Crystal	Space group	Case	experiment	Functional	Remark	Result
KN3	R-3m	-	-	SCAN0	-	theoretical smallest direct gap 6.651 eV
magnesium metatitanate (MgTiO3)	#62	lattice fixed to that of MgSiO3	unstrained MgTiO3 (R-3): band gap = 3.7 eV (298 K)	r2SCAN0+SOC	-	theoretical smallest direct gap 5.354 eV
CdHgBeS3	#44	-	-	HSE06	-	theoretical smallest direct gap 1.936 eV; hole mass (harmonic mean over directions) 0.393 m_e
WN2	P-6m2	-1.2% biaxial strain in the (10-10) plane	-	HSE06	-	theoretical smallest direct gap 2.131 eV
cubic sodium antimonide	-	+1% strain along the [001] axis, no transverse cell relaxation	Na3Sb (hexagonal, Na3As type, P63/mmc): band gap = 1.1 eV (n-type)	revM06	-	theoretical smallest direct gap 2.628 eV; energy relative to the unstrained cell -0.063 meV/atom; uniaxial stress, positive in tension 0.241 GPa
Cs2O	Fm-3m	-	Cs2O (R-3m): smallest direct gap = 2.2 eV (powder, 4.2 K, optical absorption)	LDA	-	theoretical smallest direct gap 1.771 eV
ThLiNS	#166	-	-	HSE06	-	theoretical smallest direct gap 2.950 eV
zinc-blende BP	F-43m	-1.2% uniaxial strain along [001]	BP (F-43m): smallest direct gap = 4.25 eV (film, photo- and electroreflectance)	r2SCANh	-	theoretical smallest direct gap 4.104 eV; energy relative to the unstrained cell 1.875 meV/atom; uniaxial stress, positive in tension -4.147 GPa
CoNbSi	#216	uniaxial [111] strain of +4.5%	-	HSE06	-	theoretical smallest direct gap 1.673 eV
LiBrF4	#82	-	-	HSE12	-	theoretical smallest direct gap 5.903 eV
body-centered tetragonal zinc(II) oxide	-	uniaxial [001] strain of +2.4%	unstrained ZnO (P63mc): band gap = 3.4 eV (0 K)	evGW0@r2SCAN	-	theoretical smallest direct gap 2.787 eV
SnKS3	#2	biaxially strained by -1.5% in the (001) plane	-	GGA-PBEsol	-	theoretical smallest direct gap 1.549 eV
beryllium hydride (BeH2)	#122	-	-	LDA	-	theoretical smallest direct gap 5.475 eV
cubic CaSiO3 perovskite	Pm-3m	-	-	HSE06	-	theoretical smallest direct gap 6.983 eV
HgHCl	#1	-	-	rVV10	-	theoretical smallest direct gap 1.892 eV
TlAg2CsCl4	#10	-	-	B3PW91	-	theoretical smallest direct gap 3.570 eV
Mg2CaSe3	#71	lattice fixed to that of CaMg2S3	-	N12-SX	-	theoretical smallest direct gap 3.740 eV
Sn3Zr2S10	#164	-	-	HSE06+D3(BJ)	-	theoretical smallest direct gap 2.243 eV; shear modulus (Hill average) 29.41 GPa; Young's modulus (Hill average) 72.23 GPa; elastic constant C11 148.8 GPa; elastic constant C12 35.17 GPa; elastic constant C13 13.84 GPa
AlB2As3	#119	-	-	AM05	-	theoretical smallest direct gap 0.842 eV
YScAlN3	P3m1	-	-	GW (G0W0@PBE)	-	theoretical smallest direct gap 2.309 eV
akimotoite (magnesium metasilicate)	#148	-	MgSiO3 (enstatite, Pbca): band gap = 8.8 eV (300 K, normal-incidence specular reflectance)	r²SCAN	-	theoretical smallest direct gap 7.212 eV
Sr2AsCl	#166	biaxially strained by +3% in the (0001) plane	-	r2SCANh	-	theoretical smallest direct gap 2.249 eV
epsilon-indium monoselenide	-	uniaxial [0001] strain of -1%	unstrained InSe (P-6m2): band gap = 1.31 eV (4 K, near-band-edge photoluminescence peak)	HSE06+D3	-	theoretical smallest direct gap 1.131 eV
RuCaO4	#88	-	-	optB88-vdW	doubtful: the gap is so narrow that the bands may be crossed or inverted	theoretical smallest direct gap 0.265 eV